orthorhombic CaIn2Te4 (Cccm, #66); r²SCAN+rVV10; net magnetization: 0.00 μ_B/atom
BaMgTa2O6 (R3); GGA-PBEsol; crystallographic density Dx: 8.18 g/cm^3; N(EF): 0.44 per eV per atom
half-Heusler YNiBi; r²SCAN+rVV10; electron DOS mass: 2.67 m₀; lightest principal electron mass: 0.62 m₀; largest principal value of the conduction-band effective mass tensor: 0.62 m₀; energy separation to the next conduction band at the CBM: 2.18 eV; hole density-of-states effective mass: 0.85 m₀; hole effective mass in the lightest direction: 0.28 m₀ [experimental value: hole mass 0.4 m_e (powder, 300 K, density-of-states mass from Seebeck and Hall data)]
cubic lanthanum hexaboride (LaB6) (Pm-3m, #221); linear response in PBEsol; electron-phonon mass enhancement parameter λ: 0.22 [experimental value: electron–phonon coupling constant 0.33 (by McMillan's formula, from superconducting transition temperature)]
monoclinic NbOBrCl (C2, #5); r²SCAN; formation energy per atom: -1.93 eV per atom
ScGaS3 (Pmn21); HSE; calculated E_gap: 2.66 eV
tetragonal Zr4RhCu (P4/mcc, #124); r²SCAN; net magnetization: 0.00 μ_B/atom
NaNbO2F2 (P21/c); G0W0 from r²SCAN; smallest direct quasiparticle gap from G0W0 on top of r2SCAN: 5.94 eV; smallest vertical gap minus band gap by single-shot GW on r2SCAN orbitals: 0.13 eV